Calculated properties

hybrid DFT (HSE06) predicts that NaLa2TlS4 [P2/m, #10] has a cell volume per atom of 27.9 Å^3/atom. DFT (PBEsol) gives Ag2ZnGeSe3Te [Amm2, #38] a cell volume per atom of 25.6 Å^3/atom. DFT (PBEsol) gives Mn2ZnGa [Fm-3m, #225] a cell volume per atom of 12.5 Å^3/atom. DFT (PBEsol) gives SrCaCu4Al6 [P6/mmm, #191] a cell volume per atom of 17.2 Å^3/atom. DFT (PBEsol) predicts that Sc4CSn2 [I4/mmm, #139] has a cell volume per atom of 20.5 Å^3/atom. SevenNet-l3i5 (machine-learned potential) predicts that Ru3CoAl4 [I4/mmm] has a cell volume per atom of 13.2 Å^3/atom. Measurements on LiO (P63/mmc) find a volume of 8.47 Å³/atom (diffraction). PET-MAD-S 1.6 (machine-learned potential) gives lithium peroxide [P-6m2, #187] a cell volume per atom of 8.1 Å^3/atom. In the lab, V (Im-3m) shows a volume of 13.82 Å³/atom (diffraction). CHGNet 0.3.0 (machine-learned potential) predicts that vanadium [Pm-3n, #223] has a cell volume per atom of 13.5 Å^3/atom. DFT (LDA) gives Ga4S3Te3 [Cm] a cell volume per atom of 23.9 Å^3/atom. DFT (PBEsol) gives Sr2PdAuZn2 [Pmc21] a cell volume per atom of 22.2 Å^3/atom. PET-OMat-S (machine-learned potential) predicts that CaCoPdGe2 [I-4m2, #119] has a cell volume per atom of 17.9 Å^3/atom. PET-OMAD-S (machine-learned potential) predicts that K2PtTeSe [C2/m, #12] has a cell volume per atom of 29.2 Å^3/atom. DFT (r2SCAN) predicts that In4AlP4As [I-4m2, #119] has a cell volume per atom of 25.1 Å^3/atom. DFT (r2SCAN) predicts that Ba3Ca3Mg2 [C2/m, #12] has a cell volume per atom of 45.2 Å^3/atom. In experiments on MoNi3 (Pmmn), the volume is 11.90 Å³/atom (diffraction). EAM (force field) predicts that MoNi3 [P63/mmc] has a cell volume per atom of 11.9 Å^3/atom. PET-OMAD-S (machine-learned potential) gives AuSn4Sb2 [C2/m] a cell volume per atom of 27.9 Å^3/atom.